First-principles data

compound	symmetry	case	method	remark	result	experiment
orthorhombic Au$_{3}$TaSe$_{2}$Te$_{2}$	#35	-	DFT-LDA	-	formation energy -0.2 eV per atom	-
SrMgAu2Si2	P-3m1	-	r2SCAN meta-GGA	-	volume 20 Å³ per atom	-
trigonal V$_{2}$PdAsS$_{4}$	#164	-	PBEsol+DMFT	-	largest lasting moment of a d shell in the paramagnet 0.220 μB; largest instantaneous moment of a d shell 1.807 μB; mass enhancement of the quasiparticles 1.279	-
tetragonal KMgBi	#129	at a pressure of 2 GPa	GLLB-SC	-	calculated smallest direct gap 1.939 eV	KMgBi (P4/nmm) at ambient pressure: band gap 0.02 eV (single crystal, 5.2 K, scanning tunnelling spectroscopy)
orthorhombic InGa$_{3}$P$_{3}$As	#38	+0.5% uniaxial deformation along [001]	HSE06 hybrid DFT	-	volume 22 Å³ per atom	-
HfPtPdZn	I-4m2	-	GGA-PBEsol	-	density of states within about 0.2 eV of the Fermi level 0.331 states/eV per atom; mean Fermi velocity 2.598 10⁵ m/s; shear modulus (Hill average) 54.09 GPa; Young's modulus (Hill average) 148.1 GPa; elastic constant C11 209.9 GPa; elastic constant C12 171.1 GPa	-
tetragonal FeIr$_{3}$	#123	under biaxial strain of +0.75% in the (001) plane	BEEF-vdW	-	volume 14 Å³ per atom	-
tetragonal CsKMg$_{2}$As$_{2}$	#99	-	mBEEF	-	volume 30 Å³ per atom	-
rhombohedral ordered Sn$_{0.6}$Si$_{0.3}$Ge$_{0.1}$	#160	at a pressure of 4.5 GPa	PBE0	-	calculated smallest direct gap 0.940 eV	-
tetragonal LaPdSi	#109	+0.75% uniaxial deformation along [110]	r2SCAN meta-GGA	without LO-TO splitting	highest zone-center phonon 305 cm⁻¹	-
orthorhombic Y$_{3}$GaSe$_{2}$	#71	under biaxial strain of +2% in the (001) plane	GGA-PBEsol	-	calculated band gap 0.0 eV	-
trigonal InGeCrF$_{6}$	#143	-1.5% uniaxial deformation along [11$\bar{2}$0]	rVV10	-	lowest optical phonon at the zone centre (negative if imaginary) 53.25 cm⁻¹	-